Computed values

Compound & Space group & Case & Theory & Remark & Calculated VBM–CBM gap [eV] & lab value \\
\hline
intermetallic Ba2Au5Ga (1 0 0) & I4mm & 16.3 Å thick film & HSE12 & - & 0.00 & - \\
barium hafnium selenide (Ba2HfSe4) & I4/mmm & (1 0 0) slab, 7.7 Å thick film & HSE06 & - & 1.60 & - \\
FeSeO4 (1 0 0) & Pmn21 & 11.9 Å thick film & r2SCAN+rVV10 & not the ground state & 1.07 & - \\
tin platinum oxide (SnPtO4) & Cmmm & (0 1 0) slab, 13.2 Å thick film & MS0 & - & 0.00 & - \\
zirconium tin platinum selenide (ZrSn2PtSe8) & C2 & - & HSE06 & - & 1.15 & - \\
intermetallic RuSn2 (1 0 0) & I4/mcm & 6.4 Å thick film & PBEsol & - & 0.00 & - \\
BiSb2GaTe6 & P1 & 2D slab, number of layers: 1 & LDA & - & 0.62 & - \\
bismuth telluride (Bi2Te3) & R3m & 2D slab, number of layers: 1 & evGW0@r2SCAN & - & 1.59 & Bi2Te3 (R-3m): band gap 0.1 eV (film, 2 layers, Scanning tunnelling spectroscopy) \\
SbGaS2Te (0 1 0) & Cc & 9.3 Å thick film & HISS & - & 1.47 & - \\
intermetallic Mg5Y & P4/mmm & - & HSE06 & - & 0.00 & - \\
HfZr4Zn5 & P4/mmm & (110) surface, 7.0 Å film & HSE06 & - & 0.00 & - \\
intermetallic Sc5HfZn6 & - & thin (010)-oriented layer, ~14 Å slab cut parallel to {110} of the cubic parent structure, with Y occupying the outermost Sc sites & HSE06 & - & 0.00 & - \\
Be2HgZnS4 & Cm & - & HSE06 & - & 2.82 & - \\
yttrium platinum silicide (Y2PtSi) & P21/m & (0 0 1) slab, 7.3 Å thick film & HSE06 & - & 0.00 & - \\
rubidium thallium zinc antimonide (RbTlZn2Sb2) & P-3m1 & (11-20) slab, 4.5 Å thick film & HSE06 & - & 1.53 & - \\
intermetallic Pt5Cu (1 1 0) & C2/m & 5.3 Å thick film & HSE06 & - & 0.00 & - \\
palladium germanide (Pd4Ge) & Cmmm & (1 0 0) slab, 6.0 Å thick film & HSE06 & - & 0.00 & - \\
barium bismuth niobium oxide (Ba2BiNbO6) & C2/m & (0 1 0) slab, 6.0 Å thick film & HISS & - & 4.82 & Ba2BiNbO6 (double perovskite, R-3): band gap 2.8 eV (film, 300 K, UV-vis-NIR absorption) \\
MnCoNi2 & I4/mmm & - & PBEsol+DMFT & - & 0.00 & - \\
Zn3In & Cmcm & - & r2SCAN & - & 0.00 & - \\
intermetallic Ta2Al (1 0 1) & I4/mcm & 5.9 Å thick film & WC & - & 0.00 & bulk Ta2Al (P42/mnm): band gap 0 eV (metallic, no gap) \\
intermetallic PdAu8 (1 1 0) & I4/mmm & 12.2 Å thick film & PBEsol & - & 0.00 & - \\
W5Mo7 & C2/m & (100) surface, 20.0 Å film & r2SCAN & - & 0.00 & - \\
AgCd2AlSe4 & I-42m & (100) surface, 9.0 Å film & HISS & - & 2.28 & - \\
intermetallic RhPtCu2 (11-20) & R3m & 6.6 Å thick film & HSE12 & - & 0.00 & - \\
RbCuO2 & Cmcm & (100) surface, 12.1 Å film & HISS & - & 3.24 & - \\
CaAg2TeSe4 & Imma & - & HSE06 & - & 0.00 & - \\
silver chloride (AgCl) & P42/mnm & (1 0 0) slab, 3.5 Å thick film & HSE12 & - & 3.70 & bulk AgCl (Fm-3m): band gap 3.0 eV \\
lithium ruthenium oxide (LiRuO3) & Pnma & (0 0 1) slab, 10.0 Å thick film & HSE06 & doubtful & 0.42 & - \\
SnGeSeTe & R3m & - & PBEsol & - & 0.23 & - \\
CsHg2GaTe4 & I222 & (001) surface, 14.1 Å film & HSE06 & - & 2.25 & - \\
intermetallic Pt2AuSn4 (0001) & R-3m & 9.2 Å thick film & HSE06 & - & 0.00 & - \\